Computed values

Q: What does SevenNet-l3i5 (machine-learned potential) give for Ag3Bi2SbS6 (space group P-3m1)?
A: The Hill-averaged shear modulus GH is 14.71 GPa, the aggregate Young's modulus Y (VRH) is 40.87 GPa, the single-crystal elastic constant C11 is 93.80 GPa, the single-crystal elastic constant C12 is 54.73 GPa, the single-crystal elastic constant C13 is 49.76 GPa and the single-crystal elastic constant C33 is 67.80 GPa.

Task: estimate the GFN1-xTB (tight binding) result for Ir11Ni (space group P-6m2, hexagonal) (under 6 GPa pressure) (remark: without LO-TO splitting).
Answer: highest Γ-point phonon frequency 143 1/cm

Task: estimate the DFT-PBEsol result for GeBi2S2Te2 (space group I-4m2, tetragonal).
Answer: cell volume per atom 27.1 A^3/atom

In the lab, GaSb (F-43m) shows a bulk modulus of 56 GPa (zincblende).
Q: What does DFT-PBE give for zinc-blende GaSb (space group F-43m)?
A: The bulk modulus B is 46 GPa.

Q: What does HSE06@PBE give for Sn2Cd4Se3Te3 (space group P3m1)?
A: The theoretical E_gap is 1.00 eV.

Task: estimate the PBE+D3(BJ) result for ScSb3Se3Te3 (space group Cm, monoclinic).
Answer: E_f -0.42 eV/atom

Q: What does GFN1-xTB (tight binding) give for ordered W0.75Mo0.25S2 (space group Imm2, orthorhombic)?
A: The CBM effective mass is 0.82 m_0.

Task: estimate the DFT-PBEsol result for a two-dimensional (2D) nanosheet of GST124 (GeSb2Te4).
Answer: theoretical Eg^dir 0.533 eV

Task: estimate the DFT-PBE result for LaTiSi2 (space group Pmn21, orthorhombic) (+0.5% biaxial strain parallel to (001)).
Answer: DOS near EF (about ±0.2 eV) 0.704 states/eV per atom, energy difference ΔE with respect to the unstrained lattice 0.591 meV/atom and mean in-plane stress σ∥ (positive = tensile) 1.018 GPa

In the lab, unstrained AuZn (Pm-3m) shows a volume of 15.48 Å³/atom (diffraction).
Task: estimate the SevenNet-0 (machine-learned potential) result for B2 AuZn (space group Pm-3m) (-2.4% biaxial strain in the (001) plane).
Answer: cell volume per atom 16.4 A^3/atom

Q: What does DFT-PBEsol give for TaNbO5 (space group Cmcm, orthorhombic)?
A: The theoretical Eg^dir is 1.312 eV.

Q: What does DFT-PBEsol give for YAlN2 (space group R-3m, rhombohedral)?
A: The CBM effective mass is 0.31 m_0.

As measured, Ti (Im-3m) has a volume of 17.68 Å³/atom (298 K, diffraction).
Task: estimate the CHGNet 0.3.0 (machine-learned potential) result for β-titanium.
Answer: cell volume per atom 17.5 A^3/atom

Q: What does DFT-r2SCAN give for a two-dimensional (2D) nanosheet of cobalt chloride (CoCl2) (uniaxial strain of -0.75% parallel to the shortest primitive vector)?
A: The total magnetic moment per atom is 1.00 μB per atom.

Q: What does DFT-PBE give for YSc2N3 (space group P-3m1, trigonal) (-0.8% uniaxial deformation along [1-100])?
A: The cell volume per atom is 12.5 A^3/atom.

Task: estimate the DFT-PBE result for NbSi3C2Ge2 (space group Cm, monoclinic).
Answer: cell volume per atom 14.7 A^3/atom

Q: What does PBE+D3(BJ) give for Ti2CO2 (space group I-4m2, tetragonal)?
A: The cell volume per atom is 12.6 A^3/atom.

Q: What does DFT-PBE give for Ga5Al2N7 (space group R-3m, rhombohedral)?
A: The cell volume per atom is 9.4 A^3/atom.

Task: estimate the DFT-PBE result for Ba2SnTiO6 (space group Fm-3m, cubic).
Answer: ρ_calc 6.427 g/cm^3, nearest-neighbor distance averaged over all atoms 2.193 Å, cell parameter a 8.219 Å and minimum Sn–neighbor distance d_min 2.108 Å

Task: estimate the PET-MAD-S 1.6 (machine-learned potential) result for sulvanite copper niobium sulfide.
Answer: bulk modulus B 40 GPa

Task: estimate the PET-OMAD-S (machine-learned potential) result for aluminum niobate (AlNbO4) (space group P-4m2, tetragonal) (remark: without LO-TO splitting).
Answer: highest Γ-point phonon frequency 717 1/cm

In experiments on InP (F-43m), the volume is 25.27 Å³/atom (diffraction).
Task: estimate the PW91 result for indium phosphide (InP).
Answer: cell volume per atom 26.3 A^3/atom

Task: estimate the DFT-PBE result for YPt2CdP (space group P4/nmm, tetragonal) (same cell size and shape as YPt2InP).
Answer: DOS near EF (about ±0.2 eV) 0.474 states/eV per atom

Q: What does DFT-r2SCAN give for FePt2Ni5 (space group P4/mmm, tetragonal) (remark: doubtful: it includes the strain energy of another functional's geometry)?
A: The E_f is -0.16 eV/atom.